DFT results

Sc3Hf2AlRh6 [Immm], -3.6% biaxial strain in the (010) plane by MACE-MPA-0 (machine-learned potential) => cell volume per atom 16.1 Å^3/atom
tetragonal Zn$_2$SiO$_4$ [I$\bar{4}$2m, tetragonal] by AM05+U => cell volume per atom 11.6 Å^3/atom; vs measured: Zn2SiO4 (R-3): volume 12.52 Å³/atom (diffraction)